DFT results

body-centered cubic potassium metal, under 1 GPa pressure by PBEsol → DOS within ~0.2 eV of EF 0.692 states/eV per atom, mean magnitude of the group velocity on the Fermi surface 8.330 10⁵ m/s, intraband plasma frequency ωp (isotropic average) 4.512 eV, directionally averaged resistivity–mean free path product 19.32 10⁻¹⁶ Ω m²; vs measured: K (Im-3m) at ambient pressure: plasma energy = 3.84 eV (300 K, extrapolated from infrared, Drude fit from infrared)
CsK3Br4 in Pm-3m by PBEsol → V/N 38.9 Å^3/atom
Mg3CdSe4 in P-43m by rev-vdW-DF2 → formation energy per atom -1.05 eV atom⁻¹
cubic AlCu₂Mo in F4̄3m by PBEsol → lowest q = 0 optical phonon frequency ν_opt (minus sign if imaginary) 170.7 cm-1
tetragonal ordered Ga₀.₅Al₀.₅P in P4̄m2 by LDA (remark: doubtful) → conduction-band effective mass 0.33 m_e
tetragonal NiZr₂ in I4/mcm by PBEsol → lattice parameter a 6.423 Å, c 5.144 Å, theoretical density 7.546 g/cm^3, mean nearest-neighbour distance 2.675 Å; vs measured: a = 6.477, c = 5.241 Å (diffraction), density = 7.234 g/cm³ (single crystal, 293 K)
wurtzite boron nitride by PBE → V/N 6.0 Å^3/atom; vs measured: BN (F-43m): volume = 5.91 Å³/atom (diffraction)
CdZnSe2 in P3m1 by HSE06 → calculated direct band gap 1.792 eV; vs measured: CdZnSe2 (alloy, F-43m): band gap = 2.1 eV (experimental value quoted from Adachi's 2009 compilation)
FeAs2 in Pnnm, at 20 GPa by LAK → V/N 13.9 Å^3/atom; vs measured: FeAs2 (Pnnm) at ambient pressure: volume = 15.23 Å³/atom (diffraction)
tetragonal ordered Na₀.₅Li₀.₅Br in P4/mmm by PBE → energy relative to the composition-weighted average of NaBr and LiBr in their Fm3̄m forms 29.99 meV per atom
hexagonal tungsten carbide in P6̄m2, under 2.5 GPa pressure by r2SCAN → DOS within ~0.2 eV of EF 0.131 states/eV per atom, intraband plasma frequency ωp (isotropic average) 3.146 eV, in-plane Drude plasma frequency 3.172 eV, c-axis unscreened plasma energy 3.095 eV, directionally averaged resistivity–mean free path product 28.02 10⁻¹⁶ Ω m², ab-plane ρ × λ 26.53 10⁻¹⁶ Ω m²
orthorhombic CMoSiW in Pmm2 by PET-OMat-S (machine-learned potential) → lowest q = 0 optical phonon frequency ν_opt (minus sign if imaginary) 130.7 cm-1
rock-salt calcium selenide, under 1 GPa pressure by PBEsol → single-crystal elastic constant C44 27.44 GPa, ν (Hill average) 0.235, longitudinal wave velocity of the polycrystalline aggregate 5.125 km s⁻¹, transverse sound velocity vt of the polycrystalline aggregate 3.017 km s⁻¹, elastic Debye temperature θD 341.4 K
BeHgS2 in R3m, +3.6% uniaxial strain along [0001] by PBE → directionally averaged hole effective mass (harmonic mean) 0.306 m_e
cubic Mo₂TaW in F4̄3m by PBEsol → lattice parameter a 6.336 Å, theoretical density 14.54 g/cm^3, mean nearest-neighbour distance 2.744 Å
cubic LiPb₂Sn in Fm3̄m by PBEsol → lowest q = 0 optical phonon frequency ν_opt (minus sign if imaginary) 54.91 cm-1